compound & symmetry & case & experiment & theory & remark & E$_{f}$ [eV atom⁻¹] \\
\hline
Rh3Ni2 & C2/m & - & - & MACE-MPA-0 (machine-learned potential) & - & 0.04 \\
ordered Nb$_{0.25}$Ta$_{0.75}$O$_{2}$ & P2/m, no. 10 & - & - & DFT (r2SCAN) & doubtful: it includes the strain energy of another functional's geometry & -2.83 \\
ordered W$_{0.5}$Mo$_{0.5}$SSe & Cm, no. 8 & - & - & PET-OMat-S+D3(BJ) (machine-learned potential) & - & -0.81 \\
tantalum monophosphide & P$\bar{6}$m2, no. 187 & - & - & DFT (PBEsol) & - & -1.03 \\
Cl$_{6}$InLiRb$_{2}$ & R$\bar{3}$m, no. 166 & - & - & DFT (r2SCAN) & - & -1.91 \\
InS & P63/mmc & - & InS (Pnnm): formation enthalpy = -33.6 kcal/mol (298 K, combustion calorimetry) & DFT (r2SCAN) & doubtful: it includes the strain energy of another functional's geometry & -0.70 \\
Si5Ge2Sn3 & R3m & - & - & DFT (PBEsol) & - & 0.12 \\
ordered MgHf$_{0.5}$Zr$_{0.5}$O$_{3}$ & R3, no. 146 & - & - & DFT (PBE) & - & -3.16 \\
PtSe$_{2}$Te$_{2}$Ti & Cm, no. 8 & nanosheet, 1 monolayer & - & DFT-LDA & doubtful: it includes the strain energy of another functional's geometry & -0.59 \\
Ga$_{9}$NbTaZr & Cm, no. 8 & - & - & DFT (PBE) & doubtful: it includes the strain energy of another functional's geometry & -0.31 \\
ordered NiSi$_{0.5}$Ge$_{0.5}$ & Pmc2$_{1}$, no. 26 & - & - & DFT (PBEsol) & - & -0.45 \\
Al$_{2}$BiO$_{6}$Sc & R3, no. 146 & - & - & DFT (PBEsol) & - & -2.75 \\
CNTaTi & R3m, no. 160 & - & - & SevenNet-0 (machine-learned potential) & - & -1.16 \\
ordered HfSeTe$_{0.75}$S$_{0.25}$ & P3m1, no. 156 & nanosheet, 1 monolayer & - & DFT-LDA & doubtful: it includes the strain energy of another functional's geometry & -1.11 \\
NbSi$_{8}$Ti$_{3}$ & Amm2, no. 38 & - & - & MACE-MPA-0 (machine-learned potential) & - & -0.54 \\
AuCu3-type lanthanum tristannide & - & - & formation enthalpy = -60.25 kcal/mol (AuCu3 type, 298 K, DTA) & PBE+D3(BJ) & doubtful: it includes the strain energy of another functional's geometry & -0.66 \\
Al$_{2}$Si & P$\bar{3}$m1, no. 164 & - & - & PW91 & - & 0.17 \\
PtSc$_{2}$Zn & Fm$\bar{3}$m, no. 225 & - & - & DFT (PBEsol) & - & -0.82 \\
CaCd$_{3}$ & Pm$\bar{3}$m, no. 221 & - & CaCd3 (phase not stated): formation enthalpy = -126 kJ/mol & PET-OMat-S (machine-learned potential) & - & -0.24 \\
NiRuSi$_{4}$ & P4/mmm, no. 123 & - & - & DFT (PBEsol) & - & -0.43 \\
MnSi$_{4}$Ta & C2/m, no. 12 & - & - & DFT (PBE) & - & -0.33 \\
La3ScGe3 & P-6m2 & - & - & vdW-DF2 & doubtful: it includes the strain energy of another functional's geometry & -0.69 \\
ordered PbHf$_{0.5}$Ti$_{0.5}$O$_{3}$ & P4/mmm, no. 123 & - & - & DFT-LDA & doubtful: it includes the strain energy of another functional's geometry & -2.68 \\
In$_{3}$O$_{12}$Y$_{5}$ & P1, no. 1 & - & - & MACE-MPA-0 (machine-learned potential) & - & -2.91 \\
HfZrN2 & C2/m & - & - & revPBE & doubtful: it includes the strain energy of another functional's geometry & -1.57 \\
ordered Pb$_{3}$C$_{2}$Sn$_{0.5}$Ge$_{0.5}$ & C2, no. 5 & - & - & DFT (PBEsol) & - & 1.23 \\
hexagonal lanthanum trichloride & - & - & formation enthalpy = -1073 kJ/mol & DFT (PBEsol) & - & -2.51 \\
ordered AgBr$_{0.25}$Cl$_{0.25}$I$_{0.5}$ & I4mm, no. 107 & - & - & PBE+D3(BJ) & - & -0.40 \\
vanadium aluminium carbide MAX phase & P6$_{3}$/mmc, no. 194 & - & formation enthalpy = -188.3 kJ/mol (298 K, from measured equilibrium temperature) & PET-OMat-S (machine-learned potential) & - & -0.55 \\
TaSiC2 & P63mc & - & - & DFT-LDA & doubtful: it includes the strain energy of another functional's geometry & 0.12 \\
ordered BiSeI$_{0.75}$Br$_{0.25}$ & Pm, no. 6 & - & - & DFT (PBEsol) & - & -0.54 \\
ordered CoGe$_{0.5}$Si$_{0.5}$ & P2$_{1}$, no. 4 & - & - & DFT (r2SCAN) & doubtful: it includes the strain energy of another functional's geometry & -0.26 \\